- hedenbergite (FeCaSi2O6): PBE+D3 computed E_g^dir 0.32 eV
- monoclinic BiRbGeS4 [P21/c]: hybrid DFT (HSE06) computed E_g^dir 3.04 eV
- orthorhombic Cs2Ba3P4O14 [P212121], structure from r2SCAN relaxation: hybrid DFT (HSE06) computed E_g^dir 6.59 eV
- monoclinic SnGeS3 [P21/c]: HSEsol computed E_g^dir 2.15 eV [experimental value: band gap = 2.23 eV]
- Ga5Y3O12 garnet, structure from r2SCAN relaxation: G₀W₀@HSE06 computed E_g^dir 6.51 eV [experimental value: optical gap = 5.93 eV (8 K, host exciton peak)]
- monoclinic Nb3Se5Cl7 [P21/m], using the r2SCAN-rVV10 relaxed structure: r2SCANh computed E_g^dir 1.97 eV [experimental value: band gap = 1.49 eV (monoclinic, 300 K)]
- rock-salt CaSe, using the r2SCAN-rVV10 relaxed structure: QSGW computed E_g^dir 5.53 eV [experimental value: smallest direct gap = 4.9 eV (NaCl type, single crystal, 2 K, direct gap at X point)]
- zinc-blende CdS: DFT (r2SCAN) computed E_g^dir 1.53 eV [experimental value: band gap = 2.42 eV (sphalerite, 298 K)]
- rhombohedral LiNO3 [R-3c]: DFT-PBEsol computed E_g^dir 3.45 eV
- γ-Ge3N4 [Fd-3m]: DFT-PBEsol computed E_g^dir 2.13 eV
- K3Ta2AsS11 [Cc]: r2SCAN0 computed E_g^dir 3.78 eV [experimental value: optical gap = 2.21 eV (powder, electronic absorption spectroscopy)]
- rock-salt YN [Fm-3m]: DFT-PBE computed E_g^dir 0.61 eV [experimental value: smallest direct gap = 1.45 eV (powder, optical absorption edge)]
- MgS [F-43m], on the r2SCAN structure: CAM-B3LYP computed E_g^dir 7.42 eV
- hexagonal Cs3As [P63cm], using the r2SCAN-rVV10 relaxed structure: DD-RSH-CAM with spin-orbit coupling computed E_g^dir 0.96 eV
- KAl3(SO4)2(OH)6 [R-3m]: RPBE computed E_g^dir 5.75 eV
- ZnTe, using the r2SCAN-rVV10 relaxed structure: r2SCAN0 computed E_g^dir 3.29 eV [experimental value: band gap = 2.2 eV (cubic, 298 K)]
- rhombohedral InF3 [R-3c], structure from r2SCAN relaxation: G₀W₀@r2SCAN computed E_g^dir 8.59 eV [experimental value: band gap = 8.2 eV]
- Ga2SnGeS6 [Fdd2], on the r2SCAN+rVV10 structure: mTASK computed E_g^dir 2.23 eV
- zircon-type YPO4, structure from r2SCAN relaxation: HSE06 with spin-orbit coupling computed E_g^dir 8.03 eV [experimental value: optical gap = 8.55 eV (powder, 7 K, exciton peak in VUV luminescence excitation spectrum)]
- triclinic Na2Be4B4O11 [P1]: HSE06+D3 computed E_g^dir 6.95 eV
- KAg2PS4 [I-42m], on the r2SCAN structure: an optimally tuned hybrid with spin-orbit coupling computed E_g^dir 3.39 eV
- Ba3MgTa2O9 [P-3m1]: HSE06+D3 computed E_g^dir 5.11 eV
- chalcopyrite MgSiP2 [I-42d]: MS2 computed E_g^dir 1.72 eV [experimental value: band gap = 2.34 eV (chalcopyrite, UV-vis-NIR transmittance)]
- α-SnO: HSE06, corrected for spin-orbit coupling computed E_g^dir 2.66 eV [experimental value: smallest direct gap = 2.27 eV]
- tetragonal BiOCl [P4/nmm], on the r2SCAN+rVV10 structure: G₀W₀@r2SCAN computed E_g^dir 4.38 eV [experimental value: smallest direct gap = 3.5 eV (298 K, optical absorption)]
- α-TeO2 [P41212], structure from r2SCAN relaxation: an optimally tuned hybrid with spin-orbit coupling computed E_g^dir 4.55 eV [experimental value: smallest direct gap = 3.79 eV (alpha-TeO2 (paratellurite), powder, diffuse reflectance spectroscopy)]
- monoclinic EuK2GeSe5 [P21/c]: HSE06+D3 computed E_g^dir 1.88 eV [experimental value: band gap = 1.84 eV (monoclinic)]
- monoclinic AuTeI [P21/c]: r2SCAN+D4 computed E_g^dir 1.15 eV [experimental value: optical gap = 0.9 eV (approximate value, spectral reflectance)]
- gamma-CuBr [F-43m], on the r2SCAN structure: an optimally tuned hybrid with spin-orbit coupling computed E_g^dir 2.93 eV [experimental value: band gap = 3.0 eV (approximate)]
- zinc-blende BeS, structure from r2SCAN relaxation: G₀W₀@HSE06 computed E_g^dir 7.77 eV
- monoclinic NaSb [P21/c], using the r2SCAN-rVV10 relaxed structure: evGW0 computed E_g^dir 1.38 eV [experimental value: band gap = 0.82 eV]
- half-Heusler ZnLiP, structure from r2SCAN relaxation: QSGW with the vertex computed E_g^dir 2.71 eV